crystal & symmetry & system & theory & average volume per atom [Å³/atom] & experiment \\
\hline
cadmium aluminum selenide & I$\bar{4}$2m, tetragonal & - & AM05 & 25.6 & CdAl2Se4 (I-4): volume 25.20 Å³/atom (diffraction) \\
TiNiCuAl & F$\bar{4}$3m, cubic & -0.5% biaxial strain in the (001) plane & SCAN+rVV10 & 12.6 & - \\